1. Be2Hg2ZnS5 in I-4m2: DD-PBE0 calculated energy gap 2.06 eV
2. Ga1 Mg1 Zn1 in I4mm: LDA calculated energy gap 0.00 eV
3. Hf2ZrCrN2 in Amm2: HISS calculated energy gap 0.00 eV
4. Nb1 O2 in Pa3̄: rVV10 calculated energy gap 0.00 eV; vs observed: Nb1 O2 (I41/a): band gap 0.88 eV
5. InO in I4/mmm: evGW0@r²SCAN calculated energy gap 1.58 eV
6. Hf2 S1 Se5 Zr1 in P3m1: GGA-PBEsol calculated energy gap 0.30 eV
7. Cd1 Cs1 Na1 Se2 in I4̄m2: r²SCANh calculated energy gap 2.34 eV
8. C4 Si2 Ta1 Ti5 in P3m1: HSE calculated energy gap 0.00 eV
9. As2 Ga3 P1 in Pmm2: GGA-PBEsol calculated energy gap 0.80 eV
10. Hg4 Pb1 Se4 Te1 in I4̄m2, in the CdHg₄Se₄Te lattice: r²SCAN calculated energy gap 0.27 eV
11. Ir1 Li1 Te2 in R3̄m: LDA calculated energy gap 0.38 eV
12. Mo1 Ta1 Zn4 in F4̄3m: HSE calculated energy gap 0.00 eV
13. Cd5 Pb1 S1 Se5 in R3: r²SCAN+SOC calculated energy gap 0.73 eV
14. Mn3 Pt1 in Pm3̄m: HSE calculated energy gap 0.00 eV; vs observed: Mn3 Pt1 (cubic L1_2, Pm-3m): band gap 0 eV (metallic, no gap)
15. CsC2O2 in C2/m: MS1 calculated energy gap 3.35 eV
16. S2 Se1 Te1 Zn4 in Cm, +2.4% axial strain in the [100] direction: r²SCAN+D4 calculated energy gap 1.15 eV
17. F8 Ga2 Ta1 in C2/m: HSE calculated energy gap 0.00 eV
18. r-BN in R3m, -3% uniaxial strain along [11-20]: TPSSh calculated energy gap 4.91 eV; vs observed: unstrained BN (3-layer polytype, R3m): optical gap 5.95 eV (8 K, micro-photoluminescence)
19. C1 N2 Ti1 V2 in P3m1, in the TiW₂CN₂ lattice: BEEF-vdW calculated energy gap 0.00 eV
20. Ge1 O1 in P2₁3: DSH calculated energy gap 3.76 eV
21. Cs3Rb2LiSb2 in R-3m: evGW@r²SCAN calculated energy gap 2.11 eV
22. In3AlP2As2 in P3m1, -4.5% uniaxial strain along [1-100], other dimensions held: HSE calculated energy gap 1.08 eV
23. MgRh5 in R32, -1.2% biaxial strain in the (0001) plane: HSE12s calculated energy gap 0.00 eV
24. Br2 Cl2 Cu2 K1 Tl1 in C2: HSE calculated energy gap 3.92 eV